| crystal | symmetry | system | expt. | theory | remark | result |
|---|---|---|---|---|---|---|
| Ga2AsN | P-4m2, #115 | - | - | DFT-PBEsol | - | lattice parameter a 3.598 Å; c 5.069 Å |
| MoVS2Te2 | P3m1, #156 | point defect Vac(V)^0, 24-atom supercell, referenced to the pure elements | - | DFT (LDA) | doubtful: it includes the strain energy of another functional's geometry | defect formation enthalpy ΔHf 2.9 eV |
| Li2AgBi | F-43m, #216 | - | a = 6.736 Å (diffraction) | DFT-r2SCAN | - | lattice parameter a 6.792 Å; density 7.011 g/cc; avg. NN distance rNN 2.941 Å; mean interatomic distance between bismuth and its 8 nearest neighbouring atoms 2.941 Å |
| (110) ordered Hf1.5Ti0.5CN surface | P4mm, #99 | film thickness 9.1 Å | - | DFT-r2SCAN | - | work function Φ 2.9 eV |
| ordered Hf0.25Zr0.25Ti0.5O2 | C222, #21 | - | - | DFT-PBEsol | - | volume per atom 13 A^3/atom |
| (100) PbSiGe2 surface | Pmn21, #31 | film thickness 8.4 Å | - | DFT-PBE | - | E_surf 0.7 J/m^2 |
| TaW2Mo2C5 | P3m1, #156 | - | - | DFT-PBEsol | - | compression modulus 371 GPa |
| YFeNiSi2 | I-4m2 | (100) surface, 3.8 Å film | - | DFT-PBEsol | doubtful | avg. NN distance rNN 2.319 Å; separation of the film's two opposite outermost atomic planes 2.927 Å; minimum atomic pair distance r_min 2.219 Å |
| HfSnO4 | Cmmm, #65 | - | - | SevenNet-0+D3(BJ) (machine-learned potential) | - | volume per atom 12 A^3/atom |
| ordered PbTe0.5S0.5 | R-3m, #166 | point defect O(S), 1 out of 7 | - | DFT-PBE | doubtful: it includes the strain energy of another functional's geometry | substitutional energy -0.3 eV |
| Pd2Sb2TeSe | P21 | - | - | DFT-r2SCAN | - | formation energy -0.4 eV atom⁻¹ |
| ordered In0.4Ga0.4Al0.2P | R3m, #160 | - | - | SevenNet-l3i5 (machine-learned potential) | - | elastic modulus C44 31.19 GPa |
| ordered Cd0.5Zn0.5O | Pmm2, #25 | point defect V(Cd)^0, +1% biaxial strain in the (100) plane of the ordered structure, 32-atom supercell, referenced to the pure elements | - | DFT (LDA) | doubtful: it includes the strain energy of another functional's geometry | defect formation enthalpy ΔHf 5.4 eV |
| ordered Ge0.5Si2.5N4 | Pm, #6 | point defect B(Si) (site 1 of 5), 1 out of 10 | - | DFT-PBEsol | doubtful | total magnetic moment per cell 0.421 μB; maximum site-projected spin moment 0.061 μB |
| Ba2ScTaO6 | Amm2, #38 | point defect Cl(O) (next to 2 Ta), 1 out of 18 | - | SCAN | doubtful: it includes the strain energy of another functional's geometry | substitutional energy 3.6 eV |
| Si3CGe2 | P3m1, #156 | point defect P(Ge) (site 1 of 2), 1 out of 8 | - | DFT-PBE | doubtful: it includes the strain energy of another functional's geometry | substitutional energy -0.4 eV |
| HfSnS2Se2 | P2/m, #10 | - | - | MACE-MPA-0+D3(BJ) (machine-learned potential) | - | volume per atom 24 A^3/atom |
| Ti3SnS8 | P-3m1, #164 | - | - | r2SCAN+rVV10 | - | N(E) within ~0.4 eV of EF 0.122 states/eV per atom |
| MoO3-II | P21/m, #11 | - | - | GLLB-SC | doubtful | me* 1.05 m_e |
| Fe2P-type Pt2Ge | P-62m | - | - | DFT-PBE | - | volume per atom 16 A^3/atom |
| HfNi2Si2 | I4/mmm, #139 | with -1.6% equibiaxial strain applied parallel to (001) | - | AM05 | - | N(E) within ~0.4 eV of EF 0.549 states/eV per atom |
| GaAlNAs | P3m1, #156 | point defect Ga(Al)^0 (site 1 of 3), 36-atom supercell | - | DFT-PBE | - | N(E) within ~0.4 eV of EF 0.161 states/eV per atom |
| NiRu3Si8 | Pm-3m | - | - | DFT-PBE | doubtful: it includes the strain energy of another functional's geometry | formation energy -0.3 eV atom⁻¹ |
| K2BiNbO6 | Fm-3m | - | - | MACE-MPA-0 (machine-learned potential) | - | volume per atom 14 A^3/atom |
| (100) ZrCuInBi surface | P4/nmm, #129 | film thickness 6.3 Å | - | WC | doubtful: it includes the strain energy of another functional's geometry | E_surf 1.1 J/m^2 |
| ScAlIn2O6 | R3 | - | - | DFT-PBEsol | - | calculated largest Eg near the Fermi energy 2.687 eV; calculated HOMO-LUMO energy gap ΔEHL 2.687 eV |
| (10-10) ZrN surface | P63/mmc, #194 | film thickness 5.5 Å | - | PET-OMAD-S (machine-learned potential) | - | E_surf 2.1 J/m^2 |
| MgGeN2 | P3m1, #156 | point defect Ga(Ge), -0.5% biaxial strain in the (0001) plane (indexed on the ordered cell), 1 in 9 | - | DFT-PBEsol | doubtful | total magnetic moment per cell 0.912 μB; maximum site-projected spin moment 0.228 μB |
| ReSTe | F-43m, #216 | point defect As(S), with 12.5% arsenic | - | DFT-PBEsol | - | lattice parameter a 10.04 Å; average bond length at the dopant site (3 nearest neighbors) 2.482 Å; relative variation of the volume per atom 0.019 % |
| (100) SrCu2Sb2 surface | P4/nmm, #129 | film thickness 9.1 Å | - | DFT-r2SCAN | - | avg. NN distance rNN 2.731 Å; separation of the film's two opposite outermost atomic planes 7.372 Å; minimum atomic pair distance r_min 2.548 Å |
| Bi2ScSbSe2Te4 | - | point defect V(Te)^0 (next to 1 Sb and 2 Sc) in a sheet, 20-atom supercell | - | DFT-r2SCAN | - | calculated largest Eg near the Fermi energy 0.560 eV; calculated HOMO-LUMO energy gap ΔEHL 0.560 eV |
| (001) rock-salt HfC surface | - | film thickness 4.6 Å | - | DFT-PBEsol | - | avg. NN distance rNN 2.195 Å; separation of the film's two opposite outermost atomic planes 2.223 Å; minimum atomic pair distance r_min 2.195 Å |